Computed values

[SCAN] tetragonal NaKSe (P4/nmm): theoretical band gap = 2.0 eV
[DD-r2SCANH] wurtzite ZnO (P63mc), +1.6% biaxial strain in the (11-20) plane, other dimensions held: theoretical minimum vertical band gap = 2.576 eV [experimental value: unstrained ZnO (adamantine, P63mc): band gap = 3.3 eV (300 K)]
[PBEsol] tetragonal Ti₅Cu (P4/mmm): E_form = 0.0 eV per atom
[HSE06] rhombohedral YZrAs₂ (R3̄m): E_form = -1.5 eV per atom
[r²SCAN] HgZn3S3Te (R3m): cell parameter a = 3.980 angstrom, length of lattice vector c = 40.29 angstrom, calculated density = 5.593 g/cm^3, avg. NN distance rNN = 2.410 angstrom
[r²SCAN] SrPd2In (P63/mmc), +1% uniaxial strain along [11-20], other dimensions held: D(E) averaged from about 0.2 eV below to about 0.2 eV above EF = 0.465 states/eV per atom, E_strained − E_unstrained = 0.701 meV per atom, uniaxial tensile stress (negative in compression) = 1.084 GPa
[rev-vdW-DF2] Na2InSbI3Br3 (P1) (remark: doubtful: it includes the strain energy of another functional's geometry): energy relative to the composition-weighted average of Na₂InSbI₆ and Na₂InSbBr₆ in their R3 forms = 12.53 meV per atom
[PBEsol] orthorhombic YSc₂InN₄ (Pmm2), -2% biaxial strain in the (010) plane: theoretical minimum vertical band gap = 0.624 eV
[PBEsol] monoclinic Al₂Ga₃P₃Se₃ (Pm): E_form = -0.6 eV per atom
[PET-OMat-S (machine-learned potential)] cubic LaAuCu₄ (F4̄3m): Hill shear modulus = 29.55 GPa, Hill Young's modulus EH = 80.47 GPa, elastic stiffness constant C11 = 135.1 GPa, elastic stiffness constant C12 = 77.97 GPa, elastic stiffness constant C44 = 30.21 GPa, ν (Hill average) = 0.362
[non-SCC DFTB (tight binding)] monoclinic silica (C2), -2.4% biaxial strain in the (010) plane: lowest optical-branch frequency at the BZ center (negative for an imaginary mode) = 48.82 cm^-1
[OFR2] tetragonal Lu₂AuO₂ (I4/mmm): E_form = -2.7 eV per atom
[r²SCAN] orthorhombic Pb₂Si₅C (Cmm2): cell volume per atom = 22 Å3/atom
[r²SCAN] SrS2 (C2/c): calculated density = 3.266 g/cm^3, avg. NN distance rNN = 2.413 angstrom, cell parameter a = 9.083 angstrom, b = 4.562 angstrom, length of lattice vector c = 8.475 angstrom, lattice angle β of the conventional cell = 118.5 degrees
[HSE06] CaIr2SiGe (I4mm): bulk modulus = 142 GPa
[GFN1-xTB (tight binding)] tetragonal AgCu₂Br₄ (I4̄): lowest optical-branch frequency at the BZ center (negative for an imaginary mode) = 38.15 cm^-1
[PBEsol] tetragonal MnFe₂Al₃ (P4/mmm): lowest optical-branch frequency at the BZ center (negative for an imaginary mode) = 173.6 cm^-1
[r²SCAN] orthorhombic SrLaAgSeTe₂ (Cmcm) (remark: without LO-TO splitting): highest phonon wavenumber at q = 0 (without LO–TO splitting) = 151 cm^-1
[HSE06] tetragonal RbIn₂ClBr₂ (I4/mmm): cell volume per atom = 37 Å3/atom
[GAM] trigonal MgPd₃Pt₂ (P3̄m1): cell volume per atom = 16 Å3/atom
[r²SCAN] hexagonal ScNiGa (P6₃/mmc): ρλ along the c-axis = 7.992 10⁻¹⁶ Ω m²
[SevenNet-0 (machine-learned potential)] tetragonal TaTiNb₄Si₄ (P4/m), +0.5% biaxial strain in the (001) plane: lowest optical-branch frequency at the BZ center (negative for an imaginary mode) = 68.36 cm^-1
[vdW-DF-cx] rhombohedral GaAl₄PSb₄ (R3m): theoretical band gap = 0.2 eV
[optB86b-vdW] monoclinic GaAl₃N₄ (Cm), -1.5% biaxial strain in the (001) plane: theoretical minimum vertical band gap = 3.709 eV [experimental value: Al0.75Ga0.25N (alloy, wurtzite, P63mc): band gap = 5.25 eV (film, 300 K, deep-UV photoluminescence)]